Simulation summary

Task: estimate the DFT-r2SCAN result for BaZnAsF (P4/nmm) (-1.6% uniaxial strain along [100]).
Answer: volume 21.3 Å³ per atom

Q: What does HSE03 give for SnGe3S2Se2 (Imm2, orthorhombic)?
A: The computed band gap is 0.73 eV.

When AlSb (F-43m) is measured, the shear modulus is 31.9 GPa and the Young's modulus is 83 GPa (polycrystal, 298 K).
Task: estimate the DFT-PBEsol result for wurtzite aluminium antimonide.
Answer: shear modulus (Hill average) 28.38 GPa, Young's modulus (Hill average) 72.44 GPa, elastic constant C11 95.81 GPa, elastic constant C12 37.24 GPa and elastic constant C13 27.15 GPa

Q: What does DFT-PBEsol give for 2H-CuInO2 (P63/mmc) (+0.8% biaxial strain in the (11-20) plane) (remark: doubtful: the gap is so narrow that the bands may be inverted)?
A: The electron effective mass is 0.48 electron masses.

Q: What does DFT-PBE give for FeNiO3 (R-3) (+2% biaxial strain in the (10-10) plane) (remark: doubtful)?
A: The density of states within about 0.2 eV of the Fermi level is 0.565 states/eV per atom, the spin polarisation near the Fermi level is 30.39 % and the energy relative to the unstrained cell is 25.03 meV/atom.

Q: What does PET-OMat-S (machine-learned potential) give for NbMo2 (Fmmm, orthorhombic)?
A: The volume is 16.6 Å³ per atom.

Task: estimate the HSE03 result for Sc2InGaO6 (R3).
Answer: computed smallest direct gap 4.708 eV

Task: estimate the DFT-PBEsol result for Al2AsSb (R3m) (+2% uniaxial strain along [11-20], other dimensions held) (remark: without LO-TO splitting).
Answer: highest zone-center phonon 349 cm⁻¹

Measurements on YSe (Fm-3m) find a volume of 23.19 Å³/atom (diffraction).
Task: estimate the SCAN result for rocksalt yttrium monoselenide (Fm-3m, cubic).
Answer: volume 23.8 Å³ per atom

Task: estimate the DFT-r2SCAN result for CdHgZn2S4 (P3m1) (+1% biaxial strain in the (0001) plane).
Answer: volume 22.8 Å³ per atom

Experimentally, unstrained Ta2O5 (Pmmm) has a volume of 12.73 Å³/atom (diffraction).
Task: estimate the DFT-r2SCAN result for tantalum(V) oxide (Ta2O5) (Pmm2, orthorhombic) ((001)-plane biaxial strain: -3%).
Answer: volume 12.0 Å³ per atom

Q: What does PBE+rVV10L give for Ti2S3Se (P3m1)?
A: The volume is 20.2 Å³ per atom.

Task: estimate the DFT-r2SCAN result for HfVN2 (P4/mmm) (spins ferromagnetic) (remark: doubtful).
Answer: volume 10.6 Å³ per atom

Q: What does SevenNet-0 (machine-learned potential) give for Ca2NbSnO6 (P4/mmm, tetragonal)?
A: The lowest optical phonon at the zone centre (negative if imaginary) is -125.3 cm⁻¹.

Q: What does DFT-PBE give for MgZnSSe (P3m1) (+1.5% biaxial strain in the (0001) plane)?
A: The lattice constant a is 4.093 Å, the lattice constant c is 6.572 Å, the density is 3.494 g/cm³, the mean distance to the nearest neighbour is 2.468 Å, the shortest distance from Se to its first shell of neighbours is 2.481 Å and the longest distance from Se to its first shell of neighbours is 2.543 Å.

In experiments on Li5GeP3 (CaF2 type, Fm-3m), the density is 2.18 g/cm³ (X-ray).
Q: What does DFT-PBE give for Li5GeP3 (C2/c, monoclinic)?
A: The density is 2.215 g/cm³, the mean distance to the nearest neighbour is 2.448 Å, the lattice constant a is 12.99 Å, the lattice constant b is 5.848 Å, the lattice constant c is 8.323 Å and the β of the conventional cell is 108.3 °.

Q: What does PET-OMAD-S (machine-learned potential) give for Li4AgAlSn2 (C2/m, monoclinic)?
A: The formation energy is -0.26 eV per atom.

Q: What does DFT-r2SCAN give for GeSi2 (C2/m, monoclinic) (-1.5% axial strain in the [100] direction) (remark: doubtful)?
A: The electron effective mass is 0.29 electron masses.

Q: What does PBE+D3(BJ) give for ordered Hf0.25Zr0.75Se2 (P-3m1, trigonal) ((0001)-plane biaxial strain: -0.8%)?
A: The energy relative to the unstrained cell is 1.339 meV/atom and the mean in-plane stress, positive in tension is -1.119 GPa.

Q: What does DFT-PBEsol give for Ti3VSi8 (C222, orthorhombic)?
A: The formation energy is -0.64 eV per atom.

Q: What does vdW-DF-cx give for Sr2ZrNbO6 (P4/mmm) (remark: doubtful: it includes the strain energy of another functional's geometry)?
A: The formation energy is -3.31 eV per atom.

Task: estimate the DFT-PBEsol result for HfNbSi2O8 (I-4, tetragonal).
Answer: density 6.663 g/cm³, mean distance to the nearest neighbour 1.741 Å, lattice constant a 4.716 Å, lattice constant c 10.21 Å and mean distance from the Nb site to its 8 nearest neighbours 2.157 Å

Q: What does DFT-PBE give for hexagonal perovskite rubidium nickel trichloride ((0001)-plane biaxial strain: -1.5%)?
A: The strain normal to the (0001) plane is 0.414 %.

Task: estimate the PET-OMAD-S (machine-learned potential) result for ordered Ge1.5Si1.5N4 (Cc, monoclinic).
Answer: lowest optical phonon at the zone centre (negative if imaginary) 124.0 cm⁻¹

Task: estimate the SevenNet-0 (machine-learned potential) result for ordered InP0.2As0.8 (I-4, tetragonal).
Answer: volume 28.8 Å³ per atom

Q: What does DFT-PBEsol give for ScBi2InO6 (R-3, rhombohedral)?
A: The formation energy is -1.93 eV per atom.

Task: estimate the DFT-r2SCAN result for RuWCrN3 (P3m1, trigonal) (remark: doubtful: the cells may be in different spin or electronic states, so their differences needn't come from the stated change).
Answer: volume 9.6 Å³ per atom

Q: What does GW (G0W0 from PBE) give for rhombohedral caesium germanium chloride (R3m, rhombohedral) (at the lattice parameters of CsGeBr3)?
A: The computed band gap is 3.48 eV.

Task: estimate the vdW-DF-cx result for SrPd5 (P6/mmm, hexagonal).
Answer: computed band gap 0.00 eV

Q: What does PET-OMat-S (machine-learned potential) give for SnGe2Si3N8 (C2, monoclinic) ((001)-plane biaxial strain: -0.8%)?
A: The energy relative to the unstrained cell is 1.801 meV/atom and the mean in-plane stress, positive in tension is -3.350 GPa.

Experiment gives TiSe2 (P-3m1) a volume of 21.80 Å³/atom (diffraction).
Task: estimate the DFT (LDA) result for 1T-titanium(IV) selenide.
Answer: volume 20.1 Å³ per atom

Task: estimate the DFT-PBEsol result for ordered ZnS0.8Te0.2 (R3m, rhombohedral).
Answer: volume 20.8 Å³ per atom